DFT results

| compound | symmetry | system | expt. | functional | remark | result |
|---|---|---|---|---|---|---|
| Sn2C3Si3 | R3m | - | - | PBE | - | volume 15.9 Å³ per atom |
| eta2-AlCu | C2/m | - | formation enthalpy -9.8 kcal/mol (298 K) | LDA | - | energy of formation -0.26 eV per atom |
| La2HgPbSi2 | Imm2 | +1.5% uniaxial strain along [100], other dimensions held | - | PBEsol | - | density of states within about 0.2 eV of the Fermi level 0.378 states/eV per atom; energy relative to the unstrained cell 1.879 meV/atom; uniaxial stress, positive in tension 1.558 GPa |
| Sr2PVO6 | P4/mmm | - | - | MACE-MPA-0 (machine-learned potential) | - | shear modulus (Hill average) 83.01 GPa; Young's modulus (Hill average) 207.7 GPa; elastic constant C11 227.7 GPa; elastic constant C12 100.7 GPa; elastic constant C13 91.15 GPa; elastic constant C33 228.5 GPa |
| ordered CdBiS2I0.5Br0.5 | Cm | - | - | r2SCAN | - | volume 26.5 Å³ per atom |
| K2TlScBr6 | Fm-3m | at 8 GPa | - | PBE+rVV10L | - | calculated band gap 1.66 eV |
| CoFe | R-3m | - | CoFe (Pm-3m): ordered moment 2.9 μB (for Fe) | PBEsol | - | density of states within about 0.2 eV of the Fermi level 1.144 states/eV per atom; mean Fermi velocity 2.824 10⁵ m/s; spin polarisation near the Fermi level -59.22 %; largest spin moment on one atom 2.498 μB |
| BaPbTi2O6 | Amm2 | - | - | r2SCAN | - | mean electron mass 0.80 electron masses |
| HfSnS4 | - | 2D slab | - | HSE06 | - | calculated smallest direct gap 1.827 eV |
| Sc2AlN3 | P-3m1 | - | - | PBEsol | without LO-TO splitting | top optical phonon 698 cm⁻¹ |
| gadolinium oxytelluride | I4/mmm | - | - | PBE0 | - | calculated band gap 2.44 eV |
| SnSe2 | - | sheet | - | optB88-vdW | - | hole mass (harmonic mean over directions) 0.375 m_e |
| ordered In0.25Ga0.5Al0.25P | Cm | - | - | LDA | - | volume 21.0 Å³ per atom |
| ilmenite-type lithium niobate | - | - | volume 11.26 Å³/atom (diffraction) | PET-OMAD-S (machine-learned potential) | - | volume 11.0 Å³ per atom |
| Mn6IrNi | P4/mmm | - | - | MACE-MPA-0 (machine-learned potential) | - | energy of formation -0.11 eV per atom |
| Ta3V3Sb2 | Pmm2 | - | - | r2SCAN | doubtful: it includes the strain energy of another functional's geometry | energy of formation -0.16 eV per atom |
| zirconium silicate | P321 | - | - | PBEsol | doubtful | mean distance to the nearest neighbour 1.758 Å |
| ordered Sn0.25Ge0.25Si0.5O2 | Pmmm | - | - | PBEsol | - | mean electron mass 0.30 electron masses |
| ordered K0.5Na0.5GaO2 | P1 | - | - | PBEsol | - | energy of formation -1.83 eV per atom |
| ScPb2SbS6 | Fm-3m | - | - | PBEsol | - | calculated band gap 0.00 eV |
| Ta2TiC3 | C2/m | -1.5% uniaxial strain along [100] | - | CHGNet 0.3.0 (machine-learned potential) | - | energy relative to the unstrained cell 1.869 meV/atom; uniaxial stress, positive in tension -3.602 GPa |
| In3Ga2AlSb6 | C2 | - | - | r2SCAN+D3(BJ) | - | mean electron mass 0.03 electron masses |
| ordered Mg0.75Zn0.25Te | P-43m | - | - | LDA | - | energy of formation -0.71 eV per atom |
| Cd2HgS2Se | P3m1 | -0.8% biaxial strain in the (0001) plane | - | r2SCAN | - | lowest optical phonon at the zone centre (negative if imaginary) 22.34 cm⁻¹ |
| Bi2TiWO8 | C2 | -1.2% uniaxial strain along [010] | - | PBE | - | hole mass (harmonic mean over directions) 0.709 m_e; energy relative to the unstrained cell 0.664 meV/atom; uniaxial stress, positive in tension -1.067 GPa |
| ordered Mg0.5Zn0.5SnO3 | Pm | +1.5% uniaxial strain along [010], other dimensions held | - | HSE06@PBE | - | calculated band gap 2.05 eV |
| Ti2Si3C5 | P3m1 | - | - | r2SCAN | - | volume 11.4 Å³ per atom |
| ScInN2 | R-3m | -2.4% biaxial strain in the (0001) plane | - | PBEsol | - | lowest optical phonon at the zone centre (negative if imaginary) 140.2 cm⁻¹; mean electronic relative permittivity 8.908 |
| KAgBr2 | P-3m1 | at 3 GPa | - | PBEsol | - | volume 25.8 Å³ per atom |
| ordered W0.25Mo0.75S0.75Te1.25 | Pm | +1.6% biaxial strain in the (001) plane | - | PBEsol | - | hole mass (harmonic mean over directions) 1.286 m_e |
| NaFeS2O8 | P-3m1 | - | - | r2SCAN | - | net moment 0.00 μB per atom |
| La2BiFeO6 | R-3 | - | - | MACE-MPA-0 (machine-learned potential) | - | lowest optical phonon at the zone centre (negative if imaginary) 83.19 cm⁻¹ |